First-principles data

When hexagonal AgAuGa2O4 (P-6m2) is calculated with MACE-MPA-0 (machine-learned potential), the elastic constant C44 is 29.26 GPa.
When monoclinic VSnSe4 (P2/m) is calculated with r2SCAN+rVV10, the density of states within about 0.2 eV of the Fermi level is 0.543 states/eV per atom, the spin polarisation near the Fermi level is 56.66 % and the largest spin moment on one atom is 1.388 μB.
We ran GFN1-xTB (tight binding) on trigonal Ga5InP6 (P3m1) and found that its volume is 22.9 Å³/atom.
We ran r2SCAN on tetragonal MnCoNi6 (P4/mmm) and found that its net moment is 1.21 μB/atom.
When trigonal GaAl5N5As (P3m1) is calculated with LDA (remark: doubtful: it includes the strain energy of another functional's geometry), the energy of formation is -1.37 eV/atom.
We ran PBEsol on hexagonal YLaCl6 (P-6) ((0001)-plane biaxial strain: +1%) (remark: doubtful) and found that its hole mass (harmonic mean over directions) is 1.782 m_e.
We ran PBE on monoclinic AlGaNSb (Pc) (+1% uniaxial deformation along [001]) and found that its volume is 18.8 Å³/atom.
When In5AlP6 (P-4m2) (at 6 GPa) is calculated with PBEsol (remark: doubtful), the mean electronic relative permittivity is 10.18 and the long-wavelength refractive index (mean over directions) is 3.190.
When rhombohedral LuGaAl2O6 (R3) is calculated with MACE-MPA-0 (machine-learned potential), the shear modulus (Hill average) is 90.91 GPa, the Young's modulus (Hill average) is 235.3 GPa, the elastic constant C11 is 344.8 GPa, the elastic constant C12 is 156.9 GPa, the elastic constant C13 is 105.2 GPa and the elastic constant C33 is 302.0 GPa.
When tetragonal Sr2HfTiO6 (P4/mcc) is calculated with PBEsol, the highest zone-centre vibration of the computed cell is 860.4 cm⁻¹ and the energy relative to the I4/m order is 9.201 meV/atom.
We ran PBE on orthorhombic W2IrAg (Pmm2) (remark: without LO-TO splitting) and found that its top optical phonon is 216 cm-1.
When tetragonal BaSrRu2O6 (P4/mmm) is calculated with PBE, the density of states within about 0.2 eV of the Fermi level is 0.473 states/eV per atom, the spin polarisation near the Fermi level is -2.17 % and the largest spin moment on one atom is 1.280 μB.
In the lab, ZrS2 (P-3m1) shows a density of 3.82 g/cm³ (pycnometry). We ran r2SCAN on orthorhombic ZrS2 (Pca2_1) and found that its density is 4.256 g/cm³, its mean distance to the nearest neighbour is 2.540 Å, its lattice constant a is 6.430 Å, its lattice constant b is 6.103 Å, its lattice constant c is 6.177 Å and its shortest distance from Zr to another atom is 2.494 Å.
When Ni2GeSi (Pmn21) (+2% biaxial strain in the (001) plane) is calculated with PBEsol, the volume is 12.7 Å³/atom.
When rhombohedral ordered AlAs0.5Sb0.5 (R3m) is calculated with PET-OMAD-S (machine-learned potential), the volume is 25.9 Å³/atom.
When orthorhombic CoPtNi (Imm2) (+0.75% uniaxial deformation along [100]) is calculated with EAM (force field), the energy relative to the unstrained cell is 0.329 meV/atom and the uniaxial stress, positive in tension is 1.140 GPa.
We ran r2SCAN+D3(BJ) on a 2D slab of Bi2Te2Se (+1.6% in-plane biaxial strain) and found that its hole mass (harmonic mean over directions) is 0.574 m_e, its energy relative to the unstrained cell is 3.548 meV/atom and its mean in-plane stress, positive in tension is 1.253 N/m.
We ran PBE on orthorhombic Pb2HgS3 (Immm) and found that its volume is 25.3 Å³/atom.
When rocksalt CeS is calculated with MACE-MPA-0 (machine-learned potential), the shear modulus (Hill average) is 44.07 GPa, the Young's modulus (Hill average) is 109.8 GPa, the elastic constant C11 is 198.2 GPa, the elastic constant C12 is 8.89 GPa, the elastic constant C44 is 24.91 GPa and the Poisson's ratio (Hill average) is 0.246.
When cubic KAlO2 is calculated with PBE (remark: doubtful), the hole mass (harmonic mean over directions) is 1.778 m_e.
We ran PBEsol on a 2D slab of YSnSbS4 (keeping the ScSnSbS4 lattice) (remark: doubtful) and found that its electron affinity is 4.32 eV.
When Y3TlZnP4 (P-43m) is calculated with PBE, the lattice constant a is 6.488 Å, the density is 4.016 g/cm³, the mean distance to the nearest neighbour is 2.640 Å, the shortest distance from Zn to its first shell of neighbours is 2.495 Å and the longest distance from Zn to its first shell of neighbours is 2.495 Å.
We ran PET-OMAD-S (machine-learned potential) on trigonal ordered In0.5Ga0.5Sb (P3m1) and found that its bulk modulus is 44 GPa.
We ran HSE06 on monoclinic Mn2PI (Cm) (-3% uniaxial deformation along [100]) and found that its theoretical smallest direct gap is 2.529 eV and its largest spin moment on one atom is 4.257 μB.
We ran optB88-vdW on rhombohedral Zr5Al2C3 (R-3m) (remark: doubtful: it includes the strain energy of another functional's geometry) and found that its energy of formation is -0.83 eV/atom.
When monoclinic VTiSi2 (P2_1/m) is calculated with LDA, the density of states within about 0.2 eV of the Fermi level is 0.698 states/eV per atom.
As measured, Sb (R-3m) has a volume of 29.99 Å³/atom (78 K, diffraction). We ran PBE+D3(BJ) on rhombohedral Sb (R-3m) (initial space group R-3m) and found that its volume is 29.7 Å³/atom.
When hexagonal Ti3Co3Ge2Si (P-6) (+2% biaxial strain in (0001), no Poisson relaxation) is calculated with SCAN, the theoretical band gap is 0.00 eV.
Measurements on CuGaO2 (phase not stated) at ambient pressure find an optical gap of 3.6 eV (direct absorption edge, at F and L points). We ran r2SCAN on CuGaO2 (R3m) (at 1.5 GPa) and found that its theoretical band gap is 0.00 eV.
When monoclinic HfWMo2N4 (C2/m) ((001)-plane biaxial strain: +3%) is calculated with AM05, the density of states within about 0.2 eV of the Fermi level is 0.385 states/eV per atom.
When trigonal Ti5NbN6 (P-3m1) (+2.25% uniaxial deformation along [1-100]) is calculated with SevenNet-0 (machine-learned potential), the energy relative to the unstrained cell is 3.795 meV/atom and the uniaxial stress, positive in tension is 5.562 GPa.
When a 2D slab of TaZrTiS6 is calculated with PBE+rVV10L, the energy of formation is -1.29 eV/atom.